Mg3N6NbTa2 [C2/m] by PET-OMat-S (machine-learned potential) -> volume 10.6 Å³/atom
SrCaSn2Te2S2 [P2/m] by r2SCAN+SOC -> volume 30.2 Å³/atom
BeCu2S4Si [I-42m] by LDA -> volume 15.9 Å³/atom
CaGaSc [P6_3/mmc] by r2SCAN -> volume 23.6 Å³/atom
MoNb2P6V2W [R3] by PBEsol -> volume 14.3 Å³/atom
AlMoN4W2 [P3m1] by r2SCAN+SOC -> volume 11.4 Å³/atom
Hf2InN [R3m] by MS-B86bl -> volume 16.7 Å³/atom
Li3EuBi2S6 [C2/m] by HSE06 -> volume 21.3 Å³/atom
hexagonal-diamond germanium [P6_3/mmc], uniaxial strain ∥ [1-100]: +2% by MACE-MPA-0 (machine-learned potential) -> volume 23.8 Å³/atom [measured: unstrained Ge (Fd-3m): volume = 22.64 Å³/atom (298 K, diffraction)]
Ge3Sn [R3m], (0001)-plane biaxial strain: +1% by r2SCAN -> volume 26.3 Å³/atom
Cl6Cs2GaLi [Fm-3m], external pressure of 1 GPa by PBEsol -> volume 24.3 Å³/atom
TaNb2Mo2Rh [I4mm], at 12 GPa by PET-OMAD-S (machine-learned potential) -> volume 15.3 Å³/atom
PtAl4 [R-3m] by r2SCAN -> volume 15.6 Å³/atom
NPdV2 [R-3m] by PBEsol -> volume 11.4 Å³/atom
ZrSn2S3Se3 [P3m1] by SCAN+rVV10 -> volume 24.6 Å³/atom
CaCuGeH [P4/nmm] by PBEsol -> volume 15.0 Å³/atom